Computed values

Task: estimate the r2SCAN result for TlI-type AgCl.
Answer: atomic volume 20.4 A^3/atom
Experiment gives AgCl (Fm-3m) a volume of 21.33 Å³/atom (diffraction).

Task: estimate the r²SCAN+U result for Gd2CuMnO6 (P21/m).
Answer: atomic volume 11.2 A^3/atom

Task: estimate the vdW-DF-cx result for Lu3SbTe2 (P-3m1).
Answer: atomic volume 26.9 A^3/atom

Task: estimate the r2SCAN result for Zr2MoTc3 (Cmcm).
Answer: atomic volume 17.3 A^3/atom

Task: estimate the r²SCAN+rVV10 result for Mo4C15O4N3Cl8 (Amm2).
Answer: atomic volume 14.0 A^3/atom

Q: What does r²SCAN+rVV10 give for BaPr2Cu2 (Cmmm)?
A: The atomic volume is 30.6 A^3/atom.

Task: estimate the HSE06+D3 result for MgSnSb2 (I-42d).
Answer: atomic volume 32.9 A^3/atom

Q: What does r2SCAN give for Ba3MoN3 (P63/m)?
A: The atomic volume is 24.6 A^3/atom.